At the PBEsol level, tetragonal Li2TlPO4 (I-42m, tetragonal) (under uniaxial strain of -1.5% in the [100] direction) (remark: without LO-TO splitting) shows a highest zone-center phonon frequency of 957 cm-1. At the r2SCAN level, monoclinic HgCdSn2Se4 (C2/m, monoclinic) (remark: without LO-TO splitting) shows a highest zone-center phonon frequency of 173 cm-1. According to HSE06+D3(BJ), rhombohedral titanium nitride bromide (R-3m, rhombohedral) (under uniaxial strain of -3% in the [11-20] direction) has a computed smallest direct gap of 2.178 eV, an energy relative to the unstrained cell of 7.184 meV/atom and a uniaxial stress, positive in tension of -5.095 GPa. According to PBEsol, monoclinic ZnCdSn3O8 (Cm, monoclinic) has a formation energy of -1.54 eV/atom. At the r2SCAN level, monoclinic CsRb2Ir3S6 (Cm, monoclinic) shows a lowest optical phonon at the zone centre (negative if imaginary) of 71.84 cm⁻¹. According to DD-r2SCANH, tetragonal BaCdTiSe4 (P4/nbm, tetragonal) (lattice parameters set to BaZnTiSe4 values) has a computed smallest direct gap of 3.178 eV. According to r2SCAN, tetragonal CsMg4P3 (P4/mmm, tetragonal) has a hole mass (harmonic mean over directions) of 1.179 m_e. At the r2SCAN+SOC level, Ca3Zn3BiP2H3 (R3) shows a volume of 17.5 Å³/atom. According to PBEsol, hexagonal YTeH (P-6m2, hexagonal) has a lowest optical phonon at the zone centre (negative if imaginary) of 169.5 cm⁻¹, a mean electronic relative permittivity of 11.41 and a long-wavelength refractive index (mean over directions) of 3.378. In experiments on unstrained Ir (Fm-3m), the volume is 14.15 Å³/atom (diffraction). According to PBEsol, fcc iridium (Fm-3m, cubic) (-0.8% equibiaxial strain in (111)) has a volume of 13.9 Å³/atom. At the HSE06 level, rhombohedral Mg2Cd3Se3Te2 (R3m, rhombohedral) (remark: without LO-TO splitting) shows a highest zone-center phonon frequency of 315 cm-1. At the r2SCAN+D3(BJ) level, Sn3TeS2Se3 (P3m1) (on the lattice of Pt3TeS2Se3) shows a mean distance to the nearest neighbour of 2.627 Å and a mean distance from the Sn site to its 6 nearest neighbours of 2.638 Å. Measurements on unstrained ZnO (P63mc) find a band gap of 3.37 eV (powder, 10 K, photoluminescence). At the DD-r2SCANH level, zincite (zinc monoxide) (-0.8% equibiaxial strain in (10-10)) shows a computed smallest direct gap of 2.815 eV. According to SevenNet-l3i5 (machine-learned potential), orthorhombic LaYCo2Ge2Si4 (Amm2, orthorhombic) has a shear modulus (Hill average) of 33.65 GPa, a Young's modulus (Hill average) of 91.92 GPa, a Poisson's ratio (Hill average) of 0.366, a longitudinal speed of sound in a polycrystal of 5.204 km/s, a transverse speed of sound in a polycrystal of 2.393 km/s and an elastic Debye temperature of 311.9 K. Experimentally, Lu2Si2O7 (C2/m) has a Young's modulus of 178 GPa. At the PBEsol level, C-type lutetium disilicate shows a shear modulus (Hill average) of 65.49 GPa, a Young's modulus (Hill average) of 172.0 GPa, a highest zone-centre vibration of the computed cell of 1088 cm⁻¹, a Poisson's ratio (Hill average) of 0.313, a longitudinal speed of sound in a polycrystal of 6.220 km/s and a transverse speed of sound in a polycrystal of 3.243 km/s. At the PBEsol level, monoclinic MgBe3H4F4 (C2, monoclinic) shows a static dielectric constant of 4.0.